Compound, Space group, System, Theory, Remark, Result, experiment
B2 AuMn, Pm-3m, -, PET-OMat-S (machine-learned potential), not the ground state, average volume per atom 16.6 Å^3/atom, -
Cd2SSe, C2, -, LDA, -, formation energy from the elements -0.60 eV atom⁻¹, -
CuPt-ordered Ga2SbAs, R3m, -, PW91, -, calculated band gap E_g 0.00 eV, "GaAs0.5Sb0.5 (alloy, F-43m): band gap = 0.81 eV"
monoclinic Ta2CN, C2/m, -, LDA, -, density of states within about 0.2 eV of the Fermi energy 0.295 states/eV per atom, -
tetragonal TaRu, -, relaxed from Cmmm, r²SCAN, -, mass density 14.83 g/cm^3; mean distance to the closest neighbouring atom 2.745 angstrom; cell parameter a 3.041 angstrom; c lattice constant 3.413 angstrom; d_min(Ru–any atom) 2.745 angstrom, "density = 14.83 g/cm³ (L1_0), a = 3.053, c = 3.389 Å (diffraction)"
trigonal GaAl2As3, P3m1, ε_biax = +1.5% in the (0001) plane, PBEsol, -, ΔE vs. the undeformed cell 4.944 meV/atom; mean in-plane normal stress in the tension-positive convention 2.267 GPa, -
rhombohedral zinc metasilicate, R32, +4.5% [11-20] uniaxial strain, MACE-MPA-0 (machine-learned potential), -, ΔE vs. the undeformed cell 9.167 meV/atom; applied uniaxial stress (σ > 0 for tension) 7.104 GPa, -
cubic Pt7Li, Fm-3m, -, PET-OMat-S (machine-learned potential), -, average volume per atom 15.1 Å^3/atom, volume = 14.41 Å³/atom (diffraction)
tetragonal dimanganese antimonide, P4/nmm, "[001], [110] shear strain component = +2.25%", SevenNet-l3i5 (machine-learned potential), not the ground state, ΔE vs. the undeformed cell 1.038 meV/atom; τ 0.878 GPa, -
cubic TiAu, Pm-3m, same cell size and shape as TiZn, r²SCAN, -, incompressibility 260 GPa, -
cubic cobalt ferrite, Fd-3m, -, PBEsol, -, highest spin magnetic moment among all atomic sites 1.596 μB, -
monoclinic InGaScAlO6, Cm, ε_biax = +1.2% in the (001) plane, PBEsol, -, longest O bond length in the first coordination shell 2.088 angstrom; out-of-plane strain normal to (001) -0.758 %, -
orthorhombic WPtSi, Pnma, -, MACE-MPA-0 (machine-learned potential), doubtful: it relaxed to a cell whose proportions differ from the given one's by over 8%, average volume per atom 14.4 Å^3/atom, -
trigonal ordered Sn0.5Si0.5C, P3m1, -, PBEsol, -, formation energy from the elements 0.40 eV atom⁻¹, -
cubic Ta2MoHg, Fm-3m, under 4 GPa pressure, r²SCAN, -, average volume per atom 17.4 Å^3/atom, -
In5P4Sb, I-4m2, -2% uniaxial strain along [100], PET-MAD-S 1.6+D3(BJ) (machine-learned potential), -, average volume per atom 26.7 Å^3/atom, -
InTaS2Se2, -, two-dimensional crystal, PBE, doubtful, E_vac − E_CBM 5.21 eV, -
HfZrSeS3O2, -, "two-dimensional crystal, ε_biax = -2% in plane", PBEsol, -, CBM effective mass 0.79 m_e, -
monoclinic palladium diphosphide, C2/c, ε_biax = +1% in the (001) plane, PET-OMat-S (machine-learned potential), -, ΔE vs. the undeformed cell 1.989 meV/atom; mean in-plane normal stress in the tension-positive convention 1.845 GPa, -
monoclinic Cs2BiAsO4, C2, -, PBEsol, -, formation energy from the elements -1.28 eV atom⁻¹, -
B2 AlPd, -, -, PBE, -, incompressibility 156 GPa, -
CoBrCl, -, "two-dimensional crystal, ε_biax = +1.5% in plane", PBEsol, -, net magnetization 1.00 Bohr magnetons per atom, -
Ag3LiS2, Ibam, -0.75% uniaxial strain along [100], vdW-DF, -, calculated band gap E_g 1.95 eV, -
Cr3TaCN3, P3m1, -, PET-OMat-S (machine-learned potential), -, single-crystal elastic constant C44 189.2 GPa; Voigt-Reuss-Hill Poisson ratio ν_VRH 0.229; longitudinal sound speed in the polycrystalline material 7.627 km/s; transverse wave speed c_T in a polycrystalline solid 4.520 km/s; Debye temperature from elastic wave velocities 714.9 K, -